Within DFT-r2SCAN, orthorhombic NdW2O7 [Cmcm] is found to have a volume of 12.6 Å³/atom.

Within DFT-r2SCAN, tetragonal ScHfPt6 [P4/mmm] is found to have a volume of 15.9 Å³/atom.

FeSc2RuTe6 [R-3] was studied in r2SCAN+rVV10, where its volume equals 25.6 Å³/atom.

tetragonal SrAgAuGe [I4/mmm] was studied in DFT-r2SCAN, where its volume equals 23.5 Å³/atom.

Within DFT-r2SCAN, orthorhombic FeB2 [Pnma] is found to have a volume of 7.1 Å³/atom. Experiment gives FeB2 (P6/mmm) a volume of 8.12 Å³/atom (diffraction).

Within r2SCAN+rVV10, orthorhombic ZnIn2SnO6 [Pna21] is found to have a volume of 12.5 Å³/atom.

rhombohedral Zn4SnO5 [R-3m] was studied in r2SCAN+rVV10, where its volume equals 11.8 Å³/atom.

Within r2SCAN+rVV10, Ag2HfGeO5 [Pnma] is found to have a volume of 12.0 Å³/atom.

monoclinic In2TaO5 [C2/c] was studied in DFT-r2SCAN, where its volume equals 13.2 Å³/atom.

Within r2SCAN+rVV10, orthorhombic MgRu2Te5 [Cmc21] is found to have a volume of 23.6 Å³/atom.

Within DFT-r2SCAN, orthorhombic V2Fe4Si5 [Ibam] is found to have a volume of 11.7 Å³/atom.

Na2FeRhO6 [P21/c] was studied in r2SCAN+U, where its volume equals 10.5 Å³/atom.

Li6Tc3N6HF2 [P63/mcm] was studied in DFT-HSE06, where its volume equals 8.5 Å³/atom.

Within r2SCAN+rVV10, orthorhombic AuGaHfS4 [Imma] is found to have a volume of 20.8 Å³/atom.

tetragonal MnSi [P4/mmm] was studied in DFT-r2SCAN, where its volume equals 11.1 Å³/atom. As measured, MnSi (P213) has a volume of 11.82 Å³/atom (diffraction).

monoclinic BaGe2NbN5 [P21/c] was studied in DFT-r2SCAN, where its volume equals 15.1 Å³/atom.

Within DFT-r2SCAN, rhombohedral V2Fe4BeSi [R-3m] is found to have a volume of 10.4 Å³/atom.

Within DFT-r2SCAN, monoclinic Ba2Sr2BeO5 [C2/m] is found to have a volume of 16.3 Å³/atom.

cubic V2Tc8Mn6Ru8AlSi7 [Fm-3m] was studied in DFT-r2SCAN, where its volume equals 12.9 Å³/atom.

orthorhombic BiTiO3 [Pnma] was studied in r2SCAN+U+rVV10, where its volume equals 12.4 Å³/atom.

Within DFT-r2SCAN, tetragonal RuReO4 [P-421m] is found to have a volume of 10.7 Å³/atom.

Within DFT-r2SCAN, tetragonal La2MnIrN4 [I4/mmm] is found to have a volume of 13.8 Å³/atom.

Within rev-vdW-DF2, rhombohedral Sn2Te2S [R-3m] is found to have a volume of 28.6 Å³/atom.

GaHf3N5 [C2/m] was studied in DFT-r2SCAN, where its volume equals 12.4 Å³/atom.